{"compound": "BaZnO2", "space_group": "Cmcm", "method": "PBEsol", "volume [Å^3/atom]": 15.1, "experimental value": "BaZnO2 (P3121): volume 16.84 Å³/atom (diffraction)"}
{"compound": "Zr2Zn", "space_group": "I4/mmm", "method": "LDA", "electronic DOS in a window of about ±0.2 eV centered on the Fermi energy [states/eV per atom]": 1.086, "⟨vF⟩ [10⁵ m/s]": 3.461}
{"compound": "triclinic NaICl", "space_group": "No. 1", "method": "HISS", "remark": "without LO-TO splitting", "highest phonon wavenumber at q = 0 (without LO–TO splitting) [cm^-1]": 324}
{"compound": "rhombohedral Cd₃Zn₂S₄Te", "space_group": "No. 160", "method": "r2SCAN", "volume [Å^3/atom]": 24.8}
{"compound": "cubic CrAg₃Se₄", "space_group": "No. 215", "method": "r2SCAN", "magnetic moment per atom [μB per atom]": 0.15}
{"compound": "Cu2SnS3", "space_group": "Cc", "method": "PET-MAD-S 1.6 (machine-learned potential)", "remark": "without LO-TO splitting", "highest phonon wavenumber at q = 0 (without LO–TO splitting) [cm^-1]": 350}
{"compound": "Hf3TaAs", "space_group": "Pm-3m", "method": "HSE06", "calculated energy band gap [eV]": 0.00}
{"compound": "hexagonal ScCuIn", "space_group": "No. 194", "method": "HSEsol", "bulk modulus K [GPa]": 91}
{"compound": "orthorhombic Mg₂Cd₂STe₃", "space_group": "No. 25", "method": "PBEsol0+SOC", "min. optical phonon freq. at Γ (imag. as negative) [cm^-1]": 37.18}
{"compound": "trigonal AuPd₄In", "space_group": "No. 156", "method": "HSE06", "electronic DOS in a window of about ±0.2 eV centered on the Fermi energy [states/eV per atom]": 0.542}
{"compound": "tetragonal Li₂RaGeSe₄", "space_group": "No. 121", "system": "+1.6% biaxial strain parallel to (001), zero out-of-plane strain", "method": "PBEsol", "calculated minimum direct band gap [eV]": 1.348}
{"compound": "tetragonal Ba₃SiO₅", "space_group": "No. 140", "method": "DD-RSH-CAM+SOC", "calculated energy band gap [eV]": 6.54}
{"compound": "rhombohedral TiTaMo₂O₆", "space_group": "No. 146", "method": "LDA", "electronic DOS in a window of about ±0.2 eV centered on the Fermi energy [states/eV per atom]": 0.721}
{"compound": "KYS2", "space_group": "R-3m", "system": "+2% biaxial strain in the (11-20) plane, other dimensions held", "method": "PET-OMAD-S (machine-learned potential)", "min. optical phonon freq. at Γ (imag. as negative) [cm^-1]": 89.09}
{"compound": "rhombohedral MgGeN₂", "space_group": "No. 166", "system": "-3% (101̄0) biaxial strain", "method": "HSE06", "calculated minimum direct band gap [eV]": 4.634, "experimental value": "MgGeN2 (Pna21): band gap 4.28 eV (film, optical transmittance)"}
{"compound": "Si3CO8", "space_group": "C2", "method": "PBEsol", "bulk modulus K [GPa]": 32}
{"compound": "MgS", "space_group": "P63mc", "system": "at 10 GPa", "method": "r2SCAN", "low-frequency dielectric constant": 5.6, "experimental value": "MgS (rock salt, Fm-3m) at ambient pressure: static permittivity 11"}
{"compound": "monoclinic KTl₂TaO₄", "space_group": "No. 8", "method": "r2SCAN", "calculated minimum direct band gap [eV]": 3.579}
{"compound": "TaRu4CN4", "space_group": "P3m1", "method": "AM05", "electronic DOS in a window of about ±0.2 eV centered on the Fermi energy [states/eV per atom]": 0.816}
{"compound": "monoclinic Sc₂STeSe", "space_group": "No. 10", "method": "rVV10", "volume [Å^3/atom]": 25.1}
{"compound": "3R-WS₂", "system": "+1% strain applied along the [112̄0] axis", "method": "r2SCAN+D3(BJ)", "remark": "doubtful: two programs disagree under rev-vdW-DF2", "lattice thermal conductivity in the c direction at room temperature [W m⁻¹ K⁻¹]": 3.501, "experimental value": "unstrained WS2 (P63/mmc): thermal conductivity 2.9 W/(m K) (along c, 295 K, frequency-domain thermoreflectance)"}
{"compound": "AuBiS2", "space_group": "R-3m", "system": "+1.5% biaxial strain in the (0001) plane, other dimensions held", "method": "WC", "calculated minimum direct band gap [eV]": 1.401}
{"compound": "tetragonal Y₄Ga₂O", "space_group": "No. 139", "method": "HSE12", "remark": "doubtful: the average over energy may be far from the value at the Fermi level itself, and can even change the other way", "electronic DOS in a window of about ±0.2 eV centered on the Fermi energy [states/eV per atom]": 0.127}
{"compound": "rhombohedral LiThNSe", "space_group": "No. 166", "system": "under +2.25% shear between [112̄0] and [11̄00]", "method": "HSE06", "calculated energy band gap [eV]": 2.73}
{"compound": "orthorhombic Au₅Ag", "space_group": "No. 65", "system": "+1% strain applied along the [010] axis", "method": "r2SCAN", "electronic DOS in a window of about ±0.2 eV centered on the Fermi energy [states/eV per atom]": 0.263, "E_strain [meV per atom]": 0.232, "applied uniaxial stress (σ > 0 for tension) [GPa]": 0.530}
{"compound": "hexagonal YZrCu₂In₂", "space_group": "No. 187", "method": "PBEsol", "min. optical phonon freq. at Γ (imag. as negative) [cm^-1]": 95.46}
{"compound": "tetragonal Ca₃AlO₄F", "space_group": "No. 140", "method": "r2SCAN", "CBM effective mass [m_e]": 0.49}
{"compound": "MgHfAs2", "space_group": "R-3m", "method": "PBEsol", "min. optical phonon freq. at Γ (imag. as negative) [cm^-1]": 110.6}
{"compound": "rhombohedral BaSrPdGa", "space_group": "No. 160", "system": "at 4 GPa", "method": "r2SCAN+rVV10", "electronic DOS in a window of about ±0.2 eV centered on the Fermi energy [states/eV per atom]": 1.002, "⟨vF⟩ [10⁵ m/s]": 3.094}
{"compound": "rhombohedral ordered SrMg₀.₅Zn₀.₅", "space_group": "No. 160", "method": "PBEsol", "electronic DOS in a window of about ±0.2 eV centered on the Fermi energy [states/eV per atom]": 1.061, "⟨vF⟩ [10⁵ m/s]": 3.531, "G_Hill [GPa]": 4.57, "Young's modulus E in the Hill approximation [GPa]": 12.59, "elastic constant C11 [GPa]": 28.92, "elastic constant C12 [GPa]": 20.88}
{"compound": "L12 CrPt₃", "space_group": "No. 221", "system": "+2.25% (110) biaxial strain", "method": "PBEsol+DMFT", "largest local d moment surviving at long times in the paramagnet [μ_B]": 3.673, "largest instantaneous d-electron local moment [μ_B]": 3.884}
{"compound": "tetragonal Ta₅W₃", "space_group": "No. 123", "method": "PBEsol", "phonon-limited in-plane resistivity ρab at room temperature [μΩ cm]": 8.080, "phonon resistivity ρph parallel to c at room temperature [μΩ cm]": 13.87, "electron-phonon coupling constant λ": 0.498, "mean free path of electrons at room temperature [nm]": 8.094}